Q: What does revPBE0 give for ordered HgSe$_{0.8}$Te$_{0.2}$ [R3m] (+2.4% strain applied along the [0001] axis)?
A: The computed band gap is 0.00 eV.

Task: estimate the HISS result for S$_4$Te$_3$Y$_4$ [C2/m] (strained +2.4% in shear between [100] and [010]).
Answer: computed band gap 2.39 eV

Q: What does r²SCAN+SOC give for Mg$_2$PdSc [F$\bar{4}$3m]?
A: The computed band gap is 0.00 eV.

Experimentally, unstrained OZn (zinc blende, F-43m) has a band gap of 3.27 eV.
Task: estimate the TM result for OZn [F$\bar{4}$3m] (ε = +4.5% along [001], all other strain components zero).
Answer: computed band gap 0.44 eV

Task: estimate the AM05 result for AlGa$_3$O$_8$Ti [Cm] (at 5 gigapascals).
Answer: computed band gap 2.63 eV

Measurements on AlAs (F-43m) find a band gap of 2.13 eV (zincblende, 300 K).
Task: estimate the DFT-LDA result for zinc blende AlAs.
Answer: computed band gap 1.32 eV

Task: estimate the DD-RSH-CAM+SOC result for Br$_6$Cs$_2$Hf [R$\bar{3}$m].
Answer: computed band gap 5.90 eV

Experimentally, LaCoO3 (R-3c) has a band gap of 0.3 eV (at an unstated temperature, by optical conductivity).
Q: What does optB88-vdW give for LaCoO3 [R-3c]?
A: The computed band gap is 0.00 eV.

Q: What does evGW0@r²SCAN give for Ag$_2$MgSe$_4$Ti [I$\bar{4}$]?
A: The computed band gap is 2.58 eV.

Q: What does r²SCAN give for Be$_2$MgSe$_5$Zn$_2$ [R3m] (keeping the MgBe$_2$Zn$_2$S$_5$ lattice)?
A: The computed band gap is 2.56 eV.

Task: estimate the HISS result for N$_5$Ta$_4$W [P$\bar{6}$m2].
Answer: computed band gap 0.00 eV

Task: estimate the HISS result for Ag4Cl3Br [I-42m] (-0.75% uniaxial strain along [001]).
Answer: computed band gap 3.23 eV

Task: estimate the HSE result for CuKS [Pnma].
Answer: computed band gap 3.08 eV

Task: estimate the HSE result for Cd2Zn2Se3Te [Pm] (+2.25% shear strain between [001] and [010]).
Answer: computed band gap 1.63 eV

Task: estimate the SG4 result for Ag2POF5 [Imm2] (on the lattice of Ag2AsOF5).
Answer: computed band gap 2.01 eV

Q: What does HSE give for Ca$_2$HN$_2$ [C2/c] (keeping the Ba$_2$N$_2$H lattice)?
A: The computed band gap is 0.00 eV.

Task: estimate the vdW-DF-cx result for AuCuGaLa [R3m] (keeping the LaNiCuGa lattice).
Answer: computed band gap 0.00 eV

Task: estimate the optB88-vdW result for ordered BaTe$_{0.25}$Se$_{0.75}$ [R$\bar{3}$m].
Answer: computed band gap 1.73 eV

Q: What does HSE give for InMnPd$_2$ [Fm$\bar{3}$m]?
A: The computed band gap is 0.00 eV.

Task: estimate the r²SCAN result for rock salt CTi (-1.5% strain applied along the [001] axis).
Answer: computed band gap 0.00 eV

Q: What does vdW-DF3-opt1 give for ordered Sn$_{0.4}$Si$_{0.2}$Ge$_{0.4}$ [R3m] (at 4 gigapascals)?
A: The computed band gap is 0.00 eV.

Experimentally, MgSe (zinc blende, F-43m) has a band gap of 4.05 eV (300 K).
Q: What does vdW-DF-C09 give for MgSe [P4/nmm] (remark: doubtful: it relaxed to a cell whose proportions differ from the given one's by over 8%)?
A: The computed band gap is 1.81 eV.

Task: estimate the r²SCAN+SOC result for InZn$_2$ [I4/mmm].
Answer: computed band gap 0.00 eV

Experimentally, unstrained Y2O3 (Ia-3) has a band gap of 5.6 eV (approximate value).
Q: What does M06-SX give for A-type Y2O3 [P-3m1] (+2.25% uniaxial strain along [1-100])?
A: The computed band gap is 6.10 eV.